Formula & Symmetry & Case & Method & Remark & Largest on-site spin moment [Bohr magnetons] & measured \\
\hline
Co$_{5}$O$_{8}$ & No. 216 & - & optB88-vdW & - & 2.558 & - \\
V3Ru2Rh3 & Pbam & - & GGA-PBE & - & 0.000 & - \\
Li$_{23}$Gd$_{6}$C & No. 225 & - & PBE+U & - & 7.120 & - \\
BaSrMn$_{2}$O$_{6}$ & No. 187 & [1$\bar{1}$00] axis strained uniaxially by -2.4% & LDA+U & not the ground state & 2.995 & - \\
NbMoO$_{5}$ & No. 38 & P = 2 GPa & HSEsol & - & 0.376 & - \\
Cu$_{2}$CoSnS$_{4}$ & No. 42 & - & r²SCAN & - & 2.311 & - \\
Mn$_{2}$BiAsO$_{6}$ & No. 36 & - & r²SCAN & - & 4.530 & - \\
TlCrO$_{3}$ & No. 62 & - & PBE+U & - & 2.920 & ordered moment 2.46 μB (for Cr, 1.5 K, neutron powder diffraction) \\
AuCrO$_{2}$ & No. 12 & - & revTPSS & - & 2.717 & - \\
KCuCrN$_{2}$ & No. 115 & - & GGA-PBE & - & 1.998 & - \\
VTaO4 & Cmmm & - & HSE03 & - & 1.514 & - \\
PbNi$_{3}$Sn$_{4}$O$_{12}$ & No. 204 & - & PBE+U & - & 1.790 & - \\